DFT results

AM05 predicts that CrFeNi2 in Pmmm (+1.6% biaxial strain in the (001) plane) has a magnetic moment of 0.0 μB/atom.

LDA gives hcp cobalt metal (at 20 GPa) a magnetic moment of 1.5 μB/atom. In experiments on Co (P63/mmc) at ambient pressure, the saturation moment per atom is 1.72 μB (bulk).

PBEsol gives ThMn2 in P63/mmc (spins ferromagnetic) a magnetic moment of 0.9 μB/atom.

r2SCAN gives orthorhombic MgCeLuGe2 in No. 65 a magnetic moment of 0.2 μB/atom.

r2SCAN predicts that FePt2Ni in P4/mmm (at 3 GPa) has a magnetic moment of 1.3 μB/atom.

r2SCAN predicts that orthorhombic In3MnFe2O9 in No. 63 has a magnetic moment of 0.0 μB/atom.

LDA predicts that tetragonal FePtNi6 in No. 123 has a magnetic moment of 0.8 μB/atom.

PBE gives orthorhombic MnFe4Co3 in No. 35 (+1.5% biaxial strain parallel to (001), zero out-of-plane strain) a magnetic moment of 2.1 μB/atom.

PBE+U predicts that hexagonal K6FeO4 in No. 186 has a magnetic moment of 0.4 μB/atom.

r2SCAN predicts that monoclinic KNaVO3 in No. 15 has a magnetic moment of 0.2 μB/atom.

PBEsol gives an isolated sheet of FeNi2Cl6 a magnetic moment of 0.9 μB/atom.

PBE+U predicts that Hf2ZrVO8 in Pmm2 has a magnetic moment of 0.1 μB/atom.

PBEsol predicts that tetragonal CsGaRe2O6 in No. 123 (-2% (001) biaxial strain) (remark: doubtful) has a magnetic moment of 0.1 μB/atom.

revTPSS gives tetragonal MnPtSn in No. 131 a magnetic moment of 1.5 μB/atom. Measurements on MnPtSn (F-43m) find a saturation moment per atom of 1.17 μB (ground state).

LDA gives hexagonal VMoS2Se2 in No. 187 (in the WMoS2Se2 lattice) a magnetic moment of 0.1 μB/atom.

LDA predicts that bcc elemental iron in No. 229 (+2.4% strain along [001], no Poisson relaxation) has a magnetic moment of 2.1 μB/atom. When unstrained Fe (Im-3m) is measured, the saturation moment per atom is 2.22 μB (from saturation magnetisation).

PBE+U gives orthorhombic K2CoSi2O6 in No. 20 a magnetic moment of 0.3 μB/atom.

PBE gives LuCoAl in Amm2 a magnetic moment of 0.1 μB/atom.

PBE gives trigonal ZnMnSeS in No. 156 (+1.6% biaxial strain parallel to (0001), zero out-of-plane strain) a magnetic moment of 1.2 μB/atom.

r2SCAN gives hexagonal Mn4InO8 in No. 186 a magnetic moment of 1.2 μB/atom.

r²SCAN+rVV10 predicts that TiScO3 in R3c has a magnetic moment of 0.2 μB/atom.

PBE+U gives orthorhombic CoZn3Cr8O16 in No. 21 a magnetic moment of 0.1 μB/atom.

LDA gives Fe3Sn in Fm-3m a magnetic moment of 1.3 μB/atom. When Fe3Sn (P63/mmc) is measured, the net moment is 1.7 μB/atom (at 2 K, by SQUID magnetometry, on a single crystal).

PBEsol gives orthorhombic Fe3NiO4 in No. 47 (-1% (001) biaxial strain) (remark: doubtful) a magnetic moment of 1.7 μB/atom.

RPBE predicts that CoFe in R-3m has a magnetic moment of 2.1 μB/atom. In the lab, CoFe (phase not stated) shows a saturation moment per atom of 2.4 μB (293 K).

PBE predicts that tetragonal VNbO4 in No. 119 (+0.5% (001) biaxial strain) has a magnetic moment of 0.3 μB/atom.

SCAN predicts that trigonal MnFe2Ni in No. 156 has a magnetic moment of 2.3 μB/atom.

PBE gives orthorhombic copper sulphate in No. 31 a magnetic moment of 0.2 μB/atom.

r2SCAN gives FeCoPt in P3m1 (on the lattice of FeCoNi) a magnetic moment of 1.5 μB/atom.

PBE predicts that tetragonal MnFeGa2 in No. 123 has a magnetic moment of 1.1 μB/atom.

PBE predicts that VSi4C5 in Imm2 (on the lattice of NbSi4C5) has a magnetic moment of 0.1 μB/atom.

PW91 predicts that monoclinic Ni3CdGe4O8 in No. 6 (remark: not the ground state) has a magnetic moment of 0.4 μB/atom.